Calculated properties

## Si5C in P3m1, at 2 GPa
MEAM (force field) results
remark: without LO-TO splitting
highest zone-center phonon frequency: 836 cm-1

## Mg2Cu2Sr3P4 in P-3m1
DFT-r2SCAN results
remark: without LO-TO splitting
highest zone-center phonon frequency: 346 cm-1

## Al2Ni3Ca in P6/mmm, pressurized to 4 GPa
DFT-r2SCAN results
remark: without LO-TO splitting
highest zone-center phonon frequency: 412 cm-1

## Bi2N in R-3m
r2SCAN+D3(BJ) results
remark: without LO-TO splitting
highest zone-center phonon frequency: 127 cm-1

## IrAgNiCo in Pmm2, +1% [010] uniaxial strain, lateral dimensions fixed
DFT-PBEsol results
remark: without LO-TO splitting
highest zone-center phonon frequency: 249 cm-1

## RbAgS in P63/mmc
DFT-PBEsol results
remark: without LO-TO splitting
highest zone-center phonon frequency: 208 cm-1

## ZnIn6SiN8 in P-42m
GFN1-xTB (tight binding) results
remark: without LO-TO splitting
highest zone-center phonon frequency: 636 cm-1

## antiperovskite TlY3C
PET-OMAD-S (machine-learned potential) results
remark: without LO-TO splitting
highest zone-center phonon frequency: 328 cm-1

## AlNiCoNb in F-43m, pressurized to 3 GPa
SevenNet-l3i5 (machine-learned potential) results
remark: without LO-TO splitting
highest zone-center phonon frequency: 244 cm-1

## V2AlC MAX phase in P63/mmc
SOGGA results
remark: without LO-TO splitting
highest zone-center phonon frequency: 733 cm-1

## InAlNb4Hf4 in Cmmm
DFT-PBEsol results
remark: without LO-TO splitting
highest zone-center phonon frequency: 261 cm-1

## LiSO3F in C2/m, biaxially strained by +1.5% in the (001) plane
r2SCAN+D3(BJ) results
remark: without LO-TO splitting
highest zone-center phonon frequency: 1340 cm-1

## Ti3ZrHf2N6 in C2/m, +1.6% [100] uniaxial strain, lateral dimensions fixed
DFT-r2SCAN results
remark: without LO-TO splitting
highest zone-center phonon frequency: 545 cm-1

## tetragonal IrV
DFT-HSE06 results
remark: without LO-TO splitting
highest zone-center phonon frequency: 258 cm-1

## ZnGeN2 in R3m
DFT-PBEsol results
remark: without LO-TO splitting
highest zone-center phonon frequency: 767 cm-1
experimental value: ZnGeN2 (Pna21): highest zone-centre phonon 785.9 cm⁻¹ (single crystal, polarized micro-Raman)

## InAlRaTe4 in I222, -2.4% uniaxial deformation along [100]
DFT-HSE06 results
remark: without LO-TO splitting
highest zone-center phonon frequency: 317 cm-1

## CsCl-type RuTi, -3% uniaxial deformation along [111]
DFT (LDA) results
remark: without LO-TO splitting
highest zone-center phonon frequency: 258 cm-1

## LaIr3Ni2 in P6/mmm
PET-OMat-S (machine-learned potential) results
remark: without LO-TO splitting
highest zone-center phonon frequency: 274 cm-1

## BiPbCu in F-43m, pressurized to 3 GPa
DFT-HSE06 results
remark: without LO-TO splitting
highest zone-center phonon frequency: 111 cm-1

## Sc3In3GaN7 in R3m, +1% biaxial strain in the (0001) plane, other dimensions held
DFT-r2SCAN results
remark: without LO-TO splitting
highest zone-center phonon frequency: 641 cm-1

## MoHfS3Te in P3m1, pressurized to 2 GPa
rVV10 results
remark: without LO-TO splitting
highest zone-center phonon frequency: 415 cm-1

## Sr2HfO4 in Pbam, +3% biaxial strain in the (001) plane, other dimensions held
DFT-PBEsol results
remark: without LO-TO splitting
highest zone-center phonon frequency: 595 cm-1

## NaAlSe2 in C2/c
DFT-HSE06 results
remark: without LO-TO splitting
highest zone-center phonon frequency: 428 cm-1

## BaSbO3 in R3, same cell size and shape as BaBiO3
DFT-r2SCAN results
remark: without LO-TO splitting
highest zone-center phonon frequency: 662 cm-1
experimental value: unstrained BaSbO3 (breathing-distorted cubic perovskite, Fm-3m): highest zone-centre phonon 672 cm⁻¹ (powder, Raman scattering)

## Ba4PtP in P2/m
MACE-MPA-0 (machine-learned potential) results
remark: without LO-TO splitting
highest zone-center phonon frequency: 185 cm-1

## BaMgAg2Si in I-4m2
DFT-HSE06 results
remark: without LO-TO splitting
highest zone-center phonon frequency: 217 cm-1

## Ga3NAs2 in I-4m2, biaxially strained by +1% in the (001) plane
DFT-PBEsol results
remark: without LO-TO splitting
highest zone-center phonon frequency: 424 cm-1

## Cd2Ge2BiAs3 in C2
DFT-r2SCAN results
remark: without LO-TO splitting
highest zone-center phonon frequency: 251 cm-1

## PbCdCu2S4 in I-42m, same cell size and shape as Cu2CdGeS4
DFT-PBEsol results
remark: without LO-TO splitting
highest zone-center phonon frequency: 353 cm-1

## B1 YN, under biaxial strain of +1.5% in the (001) plane, other dimensions fixed
HISS results
remark: without LO-TO splitting
highest zone-center phonon frequency: 253 cm-1

## AlB4N5 in R3m
DFT-r2SCAN results
remark: without LO-TO splitting
highest zone-center phonon frequency: 1266 cm-1

## Ca2SF2 in P-3m1, sheared by +1.5% between the [0001] and [1-100] axes
DFT-PBEsol results
remark: without LO-TO splitting
highest zone-center phonon frequency: 326 cm-1